First-principles data

When unstrained GeSe (orthorhombic layered, Pnma) is measured, the smallest direct gap is 1.21 eV (300 K, photoreflectance). alpha-germanium(II) selenide (uniaxially strained by +1.5% along [010]) was studied in QSGW, where its theoretical direct band gap equals 1.554 eV.

Within DFT (PBEsol), Ga2Al2S5Se in C2 is found to have an isotropic aggregate VS of 3.205 km s⁻¹ and an elastic-constant Debye temperature TD of 406.8 K.

NiCo3Pt in R3m (uniaxially strained by -0.75% along [010]) was studied in DFT (PBEsol), where its net magnetic moment μ equals 1.22 Bohr magnetons per atom.

Cd6PbS3Te4 in R3m was studied in PET-MAD-S 1.6 (machine-learned potential), where its atomic volume equals 31.9 Å^3/atom.

TlMoOCl4 in C2 was studied in r²SCAN50, where its maximum atom-resolved spin moment equals 0.942 Bohr magnetons.

Within WC, NiAu2Cu5 in Pmmm is found to have a DOS near EF (about ±0.2 eV) of 0.368 states/eV per atom.

Within EAM (force field), Cu5Ag4Ti in P3m1 (remark: without LO-TO splitting) is found to have a maximum zone-center phonon frequency (no LO-TO splitting) of 255 1/cm.

In experiments on unstrained O2 (α, C2/m), the density is 1.538 g/cm³. Within HSE06+D3, α-O in C2/m (+1% uniaxial strain along [010]) is found to have a lattice parameter a of 6.007 Å, a lattice constant b of 3.467 Å, a length of lattice vector c of 4.329 Å, a ρ of 1.401 g/cm³, a mean nearest-neighbour (NN) spacing of 1.209 Å and a shortest O–neighbor distance in the first coordination shell of 1.209 Å.

Within hybrid DFT (HSE06), PbSnCs2Se6 in P1 (+2% biaxial strain in (001), no Poisson relaxation) (remark: doubtful: it relaxed to a cell whose proportions differ from the given one's by over 8%) is found to have a theoretical direct band gap of 1.514 eV, a hole effective mass (harmonic mean over directions) of 2.009 m_e, a strain energy per atom of 2.974 meV per atom and a ⟨σ∥⟩ (tension positive) of 0.617 GPa.

Within DFT (PBEsol), CuGa4AlTe8 in P-42m (+1.5% uniaxial strain along [001]) is found to have an atomic volume of 29.5 Å^3/atom.

Within SevenNet-0+D3(BJ) (machine-learned potential), Ba2AgSbO6 in I4/m is found to have a G_VRH of 34.72 GPa, a Young's modulus E in the Hill approximation of 93.11 GPa, a C11 of 168.7 GPa, a C12 of 72.47 GPa, a C13 of 71.60 GPa and a C33 of 120.7 GPa.

Within BEEF-vdW, RuLaC2 in Cmcm is found to have a DOS near EF (about ±0.2 eV) of 0.559 states/eV per atom.